Computed values

## Pb$_2$Bi$_2$O$_5$ (P2$_1$/c)
DFT (PBEsol) results
volume: 17.4 Å3/atom

## SrZrN$_2$ (R$\bar{3}$m)
MACE-MPA-0 (machine-learned potential) results
volume: 14.7 Å3/atom

## GeCSi$_2$O$_8$ (C2)
PW91 results
volume: 11.8 Å3/atom

## ordered Mo$_{0.5}$W$_{0.5}$O$_3$ (P4mm)
DFT (PBEsol) results
volume: 13.9 Å3/atom

## GeSi3O8 (P3)
rigid-ion Morse (force field) results
volume: 17.6 Å3/atom

## Li2NiAlO4 (C2/m)
PET-OMat-S (machine-learned potential) results
volume: 8.5 Å3/atom

## Ni2GeSi (Pmn21), +3% biaxial strain in the (001) plane
SevenNet-l3i5 (machine-learned potential) results
volume: 13.0 Å3/atom

## Bi2AuCuS4 (Pm), +0.75% biaxial strain in the (001) plane
DFT (PBEsol) results
volume: 22.5 Å3/atom

## orthorhombic lithium selenogallate
DFT (r2SCAN) results
volume: 23.4 Å3/atom
experiment: volume 22.98 Å³/atom (diffraction)

## LiInTaP$_3$ (Ama2)
PET-MAD-S 1.6 (machine-learned potential) results
remark: doubtful: it relaxed to a cell whose proportions differ from the given one's by over 8%
volume: 22.1 Å3/atom

## monoclinic molybdenum(IV) telluride
PBE+D3(BJ) results
volume: 24.2 Å3/atom
experiment: MoTe2 (P63/mmc): volume 24.96 Å³/atom (diffraction)

## In$_2$NP (P$\bar{6}$m2)
optB88-vdW results
volume: 25.5 Å3/atom

## Cu5Zn8 (I-43m), +0.5% biaxial strain in the (001) plane
PET-OMat-S (machine-learned potential) results
volume: 13.5 Å3/atom
experiment: unstrained Cu5Zn8 (I-43m): volume 13.46 Å³/atom (diffraction)

## perovskite potassium tantalum oxide, R3c before relaxation
DFT (r2SCAN) results
volume: 12.8 Å3/atom
experiment: volume 12.69 Å³/atom (298 K, diffraction)

## wurtzite cuprous iodide (P6$_3$mc)
DFT (PBE) results
volume: 28.1 Å3/atom
experiment: volume 28.51 Å³/atom (diffraction)

## Pb$_2$CGe (P3m1)
PET-OMat-S (machine-learned potential) results
volume: 26.1 Å3/atom